formula; space group; system; functional; remark; highest phonon wavenumber at q = 0 (without LO–TO splitting) [cm⁻¹]; experiment
MgCuZn2; No. 225; -; DFT (PBEsol); without LO-TO splitting; 284; -
GaAlN2; No. 160; shear strain of +4.5% between the [11-20] and [1-100] directions; SevenNet-0 (machine-learned potential); without LO-TO splitting; 674; -
TiAl3-type TaGa3; -; biaxially strained by +1% in the (001) plane; PET-OMAD-S (machine-learned potential); without LO-TO splitting; 205; -
Li2MnN2; No. 164; -; PET-OMat-S (machine-learned potential); without LO-TO splitting; 670; -
Al4P3As; No. 38; -; PET-OMat-S (machine-learned potential); without LO-TO splitting; 418; -
Cs2AgAlCl6; No. 225; -; MACE-MPA-0 (machine-learned potential); without LO-TO splitting; 278; -
Pb2GeSi5; No. 8; constrained to the Sn2GeSi5 lattice; PET-MAD-S 1.6 (machine-learned potential); without LO-TO splitting; 470; -
InGaN2; No. 156; biaxially strained by -0.75% in the (0001) plane; GFN1-xTB (tight binding); without LO-TO splitting; 470; -
RbGeBr3; Pm-3m; at 2 GPa; DFT-LDA; without LO-TO splitting; 130; -
CdZnSSe; No. 25; biaxially strained by +2.25% in the (100) plane; Stillinger-Weber (force field); without LO-TO splitting; 423; -
BiAsSe2Te; No. 160; -; PBE+D3(BJ); without LO-TO splitting; 198; -
Ba3Zr2SnO9; No. 65; -; rigid-ion Morse (force field); without LO-TO splitting; 855; -
BaZrO2F2; No. 160; -; SevenNet-0 (machine-learned potential); without LO-TO splitting; 687; -
ScGaN2; No. 166; constrained to the ScInN2 lattice; DFT-LDA; without LO-TO splitting; 541; -
orthorhombic Ca2Si; -; uniaxial [010] strain of -3%; DFT (PBEsol); without LO-TO splitting; 267; -
orthorhombic SiS2; No. 72; biaxially strained by +2.4% in the (001) plane; r2SCAN+D4; without LO-TO splitting; 626; unstrained SiS2 (bulk chain structure of edge-sharing tetrahedra, Ibam): highest zone-centre phonon = 630 cm⁻¹ (Raman)
Zn3SSeTe; No. 156; -; SevenNet-0 (machine-learned potential); without LO-TO splitting; 264; -
Hf6CN5; No. 12; -; PET-OMAD-S (machine-learned potential); without LO-TO splitting; 647; -
Ca2InSb; No. 38; -; DFT-LDA; without LO-TO splitting; 181; -
TlIn2; No. 191; -; r2SCAN meta-GGA; "doubtful: differences from other cells or methods may come from unequal k-meshes, smearings or other settings; without LO-TO splitting"; 102; -
rock-salt SrTe; Fm-3m; -2.4% biaxial strain in the (111) plane; DFT (PBEsol); without LO-TO splitting; 129; -
AlB3N2P2; No. 38; -; GFN1-xTB (tight binding); "doubtful: it relaxed to a cell whose proportions differ from the given one's by over 8%; without LO-TO splitting"; 835; -
LaTiSi; No. 109; -; MACE-MPA-0 (machine-learned potential); without LO-TO splitting; 298; -
LuNaSSe; No. 109; -; r2SCAN+D3(BJ)-ATM; without LO-TO splitting; 269; -